[PET-MAD-S 1.6 (machine-learned potential)] In4Au3P7 [R3m]: bulk modulus = 78 GPa
[PBEsol] ScNiBi [F-43m], on the lattice of ScNiSb: bulk modulus = 134 GPa
[LDA] monoclinic InSe [C2/m]: bulk modulus = 34 GPa [lab value: bulk modulus = 44 GPa (equation-of-state fit)]
[PBE+D3(BJ)] CdSe [No. 154]: bulk modulus = 22 GPa [lab value: CdSe (wurtzite, P63mc): bulk modulus = 53 GPa]
[MACE-MPA-0+D3(BJ) (machine-learned potential)] In₇N₂P₃As₂ [No. 8]: bulk modulus = 74 GPa
[SevenNet-l3i5 (machine-learned potential)] Ba3Zr2SnO9 [Cmmm]: bulk modulus = 147 GPa
[PBE] In₂AsSb [No. 115]: bulk modulus = 42 GPa
[GFN1-xTB (tight binding)] 3C-Ag: bulk modulus = 113 GPa [lab value: bulk modulus = 105 GPa (adiabatic)]